Simulation summary

BeZnSnSiAs₄ (I-4, No. 82) by r2SCAN meta-GGA → electron band mass 0.29 m₀
PdAg₂Sn₄ (R-3m, No. 166) by SevenNet-0 (machine-learned potential) → bulk modulus B_0 61 GPa
LaCuTe (P4/nmm, No. 129), cell parameters taken from LaAuTe by HSE06 hybrid DFT → DOS near E_F (about ±0.2 eV) 0.135 states/eV per atom
Bi2Te3-type indium sesquitelluride, uniaxially strained by +2.4% along [0001], zero transverse strain by HSEsol → DOS near E_F (about ±0.2 eV) 0.222 states/eV per atom
Sc6AlGaSi4 (C2/m), +1.6% biaxial strain in the (001) plane by r2SCAN meta-GGA → longest center-to-vertex distance in the Al coordination polyhedron 2.844 Å, strain along the (001) plane normal -0.386 %
HgZn2CdTe4 (Pm) by HSE06 hybrid DFT → average volume per atom 32 Å³ per atom
MgMo₂O₄ (Fd-3m, No. 227), 12 GPa by HSE06 hybrid DFT (remark: without LO-TO splitting) → ω_max(Γ) 826 cm⁻¹
CaCo₂Ge₂ (I4/mmm, No. 139) by HSEsol → wavenumber of the lowest-lying optical phonon at the Brillouin zone centre (negative if imaginary) 168.1 cm⁻¹
CsKGa₂Pb₂ (P4mm, No. 99) by r2SCAN meta-GGA → E_f -0.2 eV atom⁻¹
LaCo₃Pd₂ (Cmmm, No. 65) by r2SCAN meta-GGA → DOS near E_F (about ±0.2 eV) 0.856 states/eV per atom, near-E_F spin polarization -67.74 %, largest single-site spin moment (m_max) 1.889 Bohr magnetons
Ag₃PdNi (P2/m, No. 10) by r2SCAN meta-GGA (remark: doubtful; without LO-TO splitting) → ω_max(Γ) 225 cm⁻¹
ZrAl₂Ge (I4/mmm, No. 139) by DFT (PBEsol) → E_f -0.5 eV atom⁻¹
Cu2CoCrO4 (C2/m), -1.2% biaxial strain in the (001) plane by DFT (PBEsol) → longest center-to-vertex distance in the O coordination polyhedron 1.960 Å, strain along the (001) plane normal 0.713 %
ZrPt₄Sn (F-43m, No. 216) by MACE-MPA-0 (machine-learned potential) → wavenumber of the lowest-lying optical phonon at the Brillouin zone centre (negative if imaginary) -64.59 cm⁻¹
Gd₃RbK₂S₆ (C2/m, No. 12) by B1WC → theoretical bandgap 2.9 eV
La₄Zr₄Bi₃Pb (I4mm, No. 107) by DFT (PBEsol) → average volume per atom 28 Å³ per atom
perovskite strontium ferrate(IV), +4.5% uniaxial strain parallel to [001] by HSE06 hybrid DFT → DOS near E_F (about ±0.2 eV) 0.080 states/eV per atom, near-E_F spin polarization 100 %, largest single-site spin moment (m_max) 3.635 Bohr magnetons, strain energy 13.48 meV per atom, stress along the uniaxial loading direction (positive for tension) 8.020 GPa [expt.: unstrained SrFeO3 (cubic perovskite, Pm-3m): ordered moment = 2.96 μB (single crystal, for Fe, 2 K, single-crystal neutron diffraction)]
KLiTe (Pnma, No. 62) by r2SCAN meta-GGA → theoretical density 3.298 g/cm^3, mean nearest-neighbour distance 3.072 Å, a 8.402 Å, b 4.940 Å, cell length c 8.425 Å, mean distance d_avg of the 16 nearest atoms from the K site 3.763 Å
HfZnNiAl (F-43m) by TPSS → average volume per atom 15 Å³ per atom
half-Heusler NbRuSb (F-43m, No. 216), -3.6% isotropic strain within the (001) plane by DFT-LDA → theoretical minimum vertical band gap 1.216 eV
monocalcium silicate (P2₁2₁2₁, No. 19) by SevenNet-0+D3(BJ) (machine-learned potential) → average volume per atom 13 Å³ per atom [expt.: CaSiO3 (P-1): volume = 13.26 Å³/atom (diffraction)]
Hf3S2SeTe3 (R3), -3% biaxial strain in the (0001) plane, other dimensions held by r²SCAN+rVV10 → DOS near E_F (about ±0.2 eV) 0.215 states/eV per atom
Pb₂HgSnTe₄ (P4mm, No. 99) by BLYP+SOC → theoretical bandgap 0.0 eV
GeSi3 (R3m), +0.8% biaxial strain in the (0001) plane by DFT (PBEsol) → strain energy 1.660 meV per atom, average in-plane stress (tensile positive) 1.608 GPa